First-principles data

formula	symmetry	case	method	remark	highest-frequency Γ mode without LO–TO splitting [cm⁻¹]	measured
Au5Cu3Sn8	P2/m	-	PET-MAD-S 1.6 (machine-learned potential)	without LO-TO splitting	223	-
Co2CuAl2	I4/mmm	-	PBEsol	without LO-TO splitting	318	-
CoNiCu2	Pmm2	-	PET-OMat-S (machine-learned potential)	without LO-TO splitting	273	-
GaAl3N4	P-43m	at 8 GPa	CHGNet 0.3.0 (machine-learned potential)	without LO-TO splitting	669	-
Si2GeSn	R3m	+2.4% uniaxial strain along [1-100], other dimensions held	PBEsol	without LO-TO splitting	373	-
BaPbF4	P4/nmm	-	PET-MAD-S 1.6+D3(BJ) (machine-learned potential)	without LO-TO splitting	426	-
hcp Ru	-	-1% biaxial strain in the (0001) plane	CHGNet 0.3.0 (machine-learned potential)	without LO-TO splitting	96	-
Ge5Si7	P3m1	-	PBE	without LO-TO splitting	481	-
InBiS2	P3m1	-	PET-OMAD-S (machine-learned potential)	without LO-TO splitting	308	-
zincblende AlP	-	+1.5% uniaxial strain along [001]	PBE	without LO-TO splitting	425	unstrained AlP (F-43m): zone-centre TO phonon = 54.6 meV, or 440 cm⁻¹ (300 K)
CoRh4Al5	P4/m	-	PET-OMat-S (machine-learned potential)	without LO-TO splitting	378	-
ordered In0.25Ga0.75N	P-4m2	-	PBEsol	without LO-TO splitting	664	-
WS2	P63/mmc	-	PBE+D3(BJ)	without LO-TO splitting	438	highest zone-centre phonon = 438 cm⁻¹ (at 300 K, by infrared reflectance, on a pressed pellet)
wurtzite InSb	-	-	PET-OMat-S (machine-learned potential)	without LO-TO splitting	163	InSb (zinc blende, F-43m): highest zone-centre phonon = 180 cm⁻¹ (Raman spectroscopy)
Cs2HgInBr6	P4/mmm	-	SevenNet-l3i5 (machine-learned potential)	without LO-TO splitting	172	-
FeAlO3	R32	at 2 GPa	rigid-ion Morse (force field)	without LO-TO splitting	899	-